HfSnO4 [I-4m2], -0.8% biaxial strain parallel to (110) | PET-OMAD-S (machine-learned potential) | directionally averaged lattice thermal conductivity κL at room temperature: 16.92 W/m·K | lattice thermal conductivity perpendicular to the c axis at room temperature: 20.81 W/m·K | lattice thermal conductivity parallel to c (300 K): 9.145 W/m·K | isotropic average of the lattice thermal conductivity tensor at room temperature in the absence of isotopic disorder: 17.11 W/m·K
KLi2P [Pmmn] | TASK | me*: 0.45 m_e
Mn2CoGe [F-43m], +3% [110]/[001] shear strain | DFT (PBEsol) (remark: doubtful) | lowest zone-centre optic mode frequency (negative when imaginary): 209.6 1/cm
ZrCu2Ni2Ga [Imm2], +1% biaxial strain in the (001) plane | DFT (PBEsol) | atomic volume: 13.1 Å³/atom
SiSe2 [C2/c] | r²SCAN+D3(BJ) | atomic volume: 28.0 Å³/atom [measured: SiSe2 (Ibam): volume 28.28 Å³/atom (diffraction)]
SrYAl2 [Amm2] | DFT (PBEsol) | formation energy from the elements: -0.22 eV atom⁻¹
BaMgCu [P4/nmm] | DFT (PBEsol) (remark: without LO-TO splitting) | highest-frequency Γ mode without LO–TO splitting: 261 1/cm
NbRuRhCu [Pmmm] | hybrid DFT (HSE06) | speed of sound (shear waves, polycrystal): 2.998 km/s | Debye temperature ΘD from the average sound velocity: 416.1 K
Ta2Ti3C2N3 [P3m1], lattice fixed to that of Ta2Mo3C2N3 | DFT (r2SCAN) | theoretical band gap: 0.00 eV
V4N3 [I4/mmm] | DFT (r2SCAN) | formation energy from the elements: -1.14 eV atom⁻¹
ScHf3Zr2 [P-62m] | PET-OMat-S (machine-learned potential) | formation energy from the elements: -0.01 eV atom⁻¹
K2Ca2SbBi [P4mm] | AK13 (remark: doubtful) | me*: 2.53 m_e
Ag2SiSe3 [P2_1/c], [010] axis strained by -3.6%, remaining dimensions unchanged | hybrid DFT (HSE06) | average nearest-neighbor distance: 2.387 Å | shortest Si nearest-neighbour distance: 2.235 Å | longest Si bond length in the first coordination shell: 2.319 Å
stannite Ag2CdSnS4 | r²SCAN+SOC | atomic volume: 24.6 Å³/atom
ordered Sn0.5Ge0.5C2 [P3m1] | hybrid DFT (HSE06) | density of states N(E) averaged over approximately EF ± 0.4 eV: 0.134 states/eV per atom
ordered La2Pt2Mg0.5Cd0.5 [C2/m] | SG4 | theoretical band gap: 0.00 eV
α-CuGaO2, +1% biaxial strain parallel to (10-10) | DFT (PBEsol) | atomic volume: 11.0 Å³/atom [measured: unstrained CuGaO2 (R-3m): volume 11.32 Å³/atom (diffraction)]
m-LaNbO4 | DFT (PBEsol) | lowest zone-centre optic mode frequency (negative when imaginary): 111.3 1/cm | directionally averaged lattice thermal conductivity κL at room temperature: 3.357 W/m·K | isotropic average of the lattice thermal conductivity tensor at room temperature in the absence of isotopic disorder: 3.358 W/m·K
PtIr [Pmmn] | DFT-LDA | density of states N(E) averaged over approximately EF ± 0.2 eV: 1.076 states/eV per atom | mean carrier speed at the Fermi energy: 4.189 10⁵ m/s
CdY3N [Pm-3m] | DFT (PBEsol) | Drude plasma energy ħω_p averaged over directions: 2.238 eV | (ρλ)_avg over directions: 27.02 10⁻¹⁶ Ω m² | Poisson's ratio (Voigt–Reuss–Hill average): 0.212 | isotropic aggregate VP: 5.346 km/s | speed of sound (shear waves, polycrystal): 3.231 km/s | Debye temperature ΘD from the average sound velocity: 381.3 K
MgZnGeS4 [I-4], +2.4% uniaxial strain along [110], other dimensions held | r²SCAN+SOC | E_strained − E_unstrained: 3.241 meV atom⁻¹ | axial stress under uniaxial loading (tensile positive): 1.942 GPa
TiNbN2 [Pmma] | hybrid DFT (HSE06) (remark: without LO-TO splitting) | highest-frequency Γ mode without LO–TO splitting: 720 1/cm
Cd4Zn3S6Se [R3m], pressure: 2 GPa | DFT (PBEsol) | lowest zone-centre optic mode frequency (negative when imaginary): 23.06 1/cm
Pd2SSe [P-4m2] | DFT (r2SCAN) (remark: without LO-TO splitting) | highest-frequency Γ mode without LO–TO splitting: 382 1/cm